Simulation summary

Crystal & Space group & Case & Method & Remark & Result & lab value \\
\hline
rock-salt YN & Fm-3m & (001) surface, 4.9 Å film & DFT (PBE) & - & electron affinity 2.27 eV & - \\
BaFe2PAs & I4mm & - & DFT (PBE) & - & density of states within about 0.2 eV of the Fermi level 0.583 states/eV per atom & - \\
NiAs-type NiBi & P63/mmc & - & DFT (PBEsol) & - & density of states within about 0.4 eV of the Fermi level 0.635 states/eV per atom & - \\
AlZr & P4/mmm & - & DFT-LDA & - & resistivity times mean free path, ρλ (along c) 12.65 10⁻¹⁶ Ω m² & - \\
Ga$_2$NP & R3m & O$_\text{N}$ defect, 1/7 substitution & MACE-MPA-0 (machine-learned potential) & - & substitution energy -2.47 eV & - \\
Zn$_2$CdS$_2$Se (11$\bar{2}$0) & P3m1 & film thickness 3.9 Å & DFT (PBEsol) & - & calculated band gap 2.42 eV & - \\
GeSi$_2$N$_4$ & Imma & neutral V$_\text{Si}$ defect (6-fold site), 28-atom cell, chemical potentials of the pure elements & DFT (PBEsol) & - & defect formation energy 9.22 eV & - \\
CeBaO$_2$F$_2$ (11$\bar{2}$0) & R3m & film thickness 4.1 Å & HSE03 & - & calculated smallest direct gap 3.633 eV & - \\
Ge$_2$SiN$_4$ & Pm & O$_\text{N}$ defect (site 2 of 8), doped with 12.5% oxygen & DFT-LDA & - & net spin moment of the cell 0.984 μB; largest spin moment on one atom 0.559 μB & - \\
AlScN$_2$ (11$\bar{2}$0) & R$\bar{3}$m & film thickness 9.2 Å & SCAN & - & calculated smallest direct gap 1.740 eV & - \\
Ga$_2$W$_9$Si$_{16}$ & P1 & dopants on nearby sites & DFT (PBE) & - & shortest distance between the two Ga atoms 2.561 Å & - \\
ZrHf$_3$P$_4$I$_4$ & P3m1 & - & PBE+D3(BJ) & - & energy of formation -0.92 eV per atom & - \\
chalcopyrite AlAgS$_2$ & I$\bar{4}$2d & - & HSE06 hybrid DFT & - & calculated band gap 3.13 eV & band gap 3.13 eV (single crystal, room-temperature gap) \\
antifluorite K$_2$S (111) & - & film thickness 12.7 Å & r2SCAN meta-GGA & - & mean distance to the nearest neighbour 3.203 Å; distance between the film's outermost nuclei 10.67 Å; shortest distance between two atoms 3.198 Å & - \\
WSeS & C2/m & two-dimensional (2D) nanosheet, thickness of 4 layers & r²SCAN+D3(BJ)-ATM & - & cleavage energy 0.33 J/m² & - \\
ZnGeBr$_6$ & R3 & two-dimensional (2D) nanosheet, thickness of 3 layers & PBE+D3(BJ) & - & mean distance to the nearest neighbour 2.525 Å; height between the outermost atoms 15.29 Å; mean spacing of the layers 6.172 Å & - \\
CaN$_2$ & I4/mmm & - & r²SCAN+D3(BJ) & - & density of states within about 0.4 eV of the Fermi level 0.451 states/eV per atom & - \\
HgSbSeS$_2$ & - & two-dimensional (2D) nanosheet & PET-OMat-S (machine-learned potential) & - & energy of mixing from HgSbS3 and HgSbSe3 as such sheets 2.544 meV/atom & - \\
Zn$_4$Be$_2$Te$_2$SSe$_3$ & Cm & - & PBE+D3 & doubtful: it includes the strain energy of another functional's geometry & energy of mixing from Be2Zn4S3Se3 and Be2Zn4Te3Se3 in the P1 structure 43.77 meV/atom & - \\
Bi$_2$Au (111) & Fm$\bar{3}$m & film thickness 4.1 Å & MACE-MPA-0 (machine-learned potential) & - & surface energy 0.30 J/m² & - \\
Zn$_2$SeTe (11$\bar{2}$0) & P3m1 & film thickness 8.4 Å & PBEsol+D3(BJ) & doubtful: it includes the strain energy of another functional's geometry & surface energy 0.52 J/m² & - \\
C15 ZrMo2 & Fd-3m & Ti substituting for Zr, 1 in 8 & PET-MAD-S 1.6 (machine-learned potential) & - & substitution energy 0.32 eV & - \\
Al$_6$MoTi (010) & C2/m & film thickness 9.5 Å & DFT (PBE) & - & mean distance to the nearest neighbour 2.666 Å; distance between the film's outermost nuclei 7.739 Å; shortest distance between two atoms 2.551 Å & - \\
hexagonal close-packed Zr (0001) & - & film thickness 10.2 Å & MACE-MPA-0 (machine-learned potential) & - & surface energy 1.45 J/m² & Zr (α (hcp), P63/mmc): mean surface energy 1.9 J/m² \\